{"formula": "HfO6Pb2Zr", "sg": "P4/mmm", "xc": "DFT-PBEsol", "lowest optical phonon at the zone centre (negative if imaginary) [cm⁻¹]": -127.6, "mean electronic relative permittivity": 6.867, "long-wavelength refractive index (mean over directions)": 2.620, "birefringence (extraordinary less ordinary index)": -0.001}
{"formula": "TiMo", "sg": "Cmmm", "case": "-1% biaxial strain in the (001) plane", "xc": "DFT-PBEsol", "density of states within about 0.2 eV of the Fermi level [states/eV per atom]": 1.262, "mean Fermi velocity [10⁵ m/s]": 4.292}
{"formula": "Hf3O10Zr2", "sg": "R-3m", "xc": "DFT (LDA)", "calculated band gap [eV]": 3.37}
{"formula": "copper(II) fluoride", "case": "freestanding sheet, with the lattice vectors of AgF2", "xc": "MS2", "largest spin moment on one atom [μB]": 0.777}
{"formula": "Ag2Ni3SbO8", "sg": "R-3m", "xc": "DFT-r2SCAN", "net moment [μB/atom]": 0.21}
{"formula": "AsGaInP", "sg": "Pmm2", "xc": "PET-OMAD-S (machine-learned potential)", "shear modulus (Hill average) [GPa]": 32.05, "Young's modulus (Hill average) [GPa]": 82.43}
{"formula": "zinc-blende AlAs", "sg": "F-43m", "expt.": "band gap = 2.16 eV", "xc": "WC", "calculated band gap [eV]": 1.38}
{"formula": "zinc-blende hafnium carbide", "sg": "F-43m", "case": "+2.4% [111] uniaxial strain", "xc": "MS2", "volume [Å³/atom]": 15.9}
{"formula": "FeGa2S4", "case": "sheet, +0.75% biaxial strain in its plane", "xc": "DFT-PBE", "density of states within about 0.2 eV of the Fermi level [states/eV per atom]": 0.467, "spin polarisation near the Fermi level [%]": -65.53, "largest spin moment on one atom [μB]": 3.360}
{"formula": "FeGe2Ni", "sg": "Pmc21", "case": "biaxially strained by -2.25% in the (001) plane", "xc": "PET-OMat-S (machine-learned potential)", "energy relative to the unstrained cell [meV/atom]": 7.344, "mean in-plane stress, positive in tension [GPa]": -4.099}
{"formula": "BiCuF4", "sg": "R-3m", "xc": "MS2", "mean electron mass [m_e]": 0.93}
{"formula": "GeO8SiZn4", "sg": "I-4", "case": "strained +3.6% in shear between [001] and [100]", "xc": "DFT-PBEsol", "remark": "doubtful", "hole mass (harmonic mean over directions) [m_e]": 2.563}
{"formula": "BST50", "sg": "I4mm", "case": "biaxially strained by +2.4% in the (001) plane", "xc": "DFT-PBE", "volume [Å³/atom]": 13.1}
{"formula": "LaRu3Si2", "sg": "P6/mmm", "xc": "DFT-r2SCAN", "remark": "doubtful: it includes the strain energy of another functional's geometry", "energy of formation [eV/atom]": -0.66}
{"formula": "ScInO3", "sg": "R3c", "case": "on the lattice of InGaO3", "xc": "DFT-PBEsol", "mean distance to the nearest neighbour [Å]": 2.008, "mean distance from the Sc site to its 6 nearest neighbours [Å]": 2.058}
{"formula": "In2NP", "sg": "P-4m2", "xc": "MACE-MPA-0 (machine-learned potential)", "lowest optical phonon at the zone centre (negative if imaginary) [cm⁻¹]": 77.79}
{"formula": "CrSi4W", "sg": "Cmmm", "case": "+1.6% biaxial strain parallel to (001), zero out-of-plane strain", "xc": "DFT (LDA)", "remark": "doubtful", "energy relative to the unstrained cell [meV/atom]": 11.26}
{"formula": "BaFe2P2I2", "sg": "Immm", "case": "spins ferromagnetic", "xc": "DFT-PBEsol", "net moment [μB/atom]": 0.34}
{"formula": "O8TiVW2", "sg": "Pmmm", "case": "biaxially strained by -3% in the (001) plane", "xc": "DFT-PBE", "remark": "doubtful", "lattice constant a [Å]": 2.740, "lattice constant b [Å]": 6.495, "lattice constant c [Å]": 6.971, "density [g/cm³]": 7.957, "mean distance to the nearest neighbour [Å]": 1.941, "shortest distance from Ti to its first shell of neighbours [Å]": 1.914}
{"formula": "Al2BiLuO6", "sg": "I-42m", "case": "under 4 GPa", "xc": "DFT-PBEsol", "remark": "doubtful", "hole mass (harmonic mean over directions) [m_e]": 1.200}
{"formula": "SSeW", "sg": "P-6m2", "case": "biaxially strained by +3% in the (0001) plane", "xc": "PET-OMat-S+D3(BJ) (machine-learned potential)", "energy relative to the unstrained cell [meV/atom]": 25.32, "mean in-plane stress, positive in tension [GPa]": 6.904}
{"formula": "B4Ta3Ti", "sg": "Pm-3m", "xc": "DFT-PBE", "density of states within about 0.2 eV of the Fermi level [states/eV per atom]": 0.235}
{"formula": "BiNaO2", "sg": "C2/c", "xc": "PBE+D4", "hole mass (harmonic mean over directions) [m_e]": 0.453}
{"formula": "CoPtNi3Al3", "sg": "Pm", "case": "+2.25% shear strain between [001] and [010]", "xc": "SevenNet-0 (machine-learned potential)", "energy relative to the unstrained cell [meV/atom]": 1.399, "shear stress [GPa]": 1.630}